Calculations on rhombohedral TaCu (R-3m, No. 166) with GGA-PBE yield an average volume per atom of 15.5 Å³/atom.
Calculations on cubic AuGa3 (Pm-3n, No. 223) with r²SCAN yield an average volume per atom of 17.7 Å³/atom.
Calculations on monoclinic Sc4InAlN6 (C2/m, No. 12) (-2% uniaxial strain parallel to [001]) with PET-OMat-S (machine-learned potential) yield an average volume per atom of 11.2 Å³/atom.
With GFN1-xTB (tight binding), we obtain for orthorhombic GaB5N4P2 (Amm2, No. 38) (under an applied pressure of 3 GPa) an average volume per atom of 10.9 Å³/atom.
With GGA-PBE, we obtain for orthorhombic LiZrNbCo (Pmm2, No. 25) an average volume per atom of 15.9 Å³/atom.
Calculations on GaAl2BN4 (P3m1) with SevenNet-0 (machine-learned potential) yield an average volume per atom of 9.8 Å³/atom.
With PET-OMat-S (machine-learned potential), we obtain for tetragonal LaLuAl2O6 (I-42m, No. 121) (+1.2% equibiaxial strain in (100)) an average volume per atom of 10.8 Å³/atom.
With r²SCAN, we obtain for VC (P-6m2) (+2% biaxial strain in the (0001) plane) an average volume per atom of 9.6 Å³/atom. In the lab, unstrained VC (Fm-3m) shows a volume of 9.14 Å³/atom (diffraction).